Computed values

With PBEsol, we obtain for Cd2ZnS2Se (Imm2) a mean atomic volume of 23.9 Å3/atom. Calculations on ordered In₁.₅Ga₀.₅NAs (P-4m2, #115) with PBEsol yield a mean atomic volume of 19.9 Å3/atom. Calculations on TiGeO4 (F-43m) (at 6 GPa) with BLYP yield a mean atomic volume of 22.5 Å3/atom. With PBEsol, we obtain for wurtzite lithium fluoride a mean atomic volume of 10.0 Å3/atom. Measurements on LiF (Fm-3m) find a volume of 8.17 Å³/atom (diffraction). With GFN1-xTB (tight binding), we obtain for ordered Sn₀.₅Si₀.₅Ge₄C (Cm, #8) (-1.6% biaxial strain in the (010) plane) a mean atomic volume of 19.9 Å3/atom. With PBEsol, we obtain for Cd4SSeTe2 (Pm) (at 2 GPa) a mean atomic volume of 29.0 Å3/atom. Calculations on NaCl-type barium monotelluride (-1.2% uniaxial strain along [001]) with r²SCAN yield a mean atomic volume of 44.1 Å3/atom. Measurements on unstrained BaTe (Fm-3m) find a volume of 42.62 Å³/atom (diffraction). With PBEsol, we obtain for gamma-HMnO₂ (remark: not the ground state) a mean atomic volume of 8.2 Å3/atom. In the lab, it shows a volume of 8.45 Å³/atom (diffraction).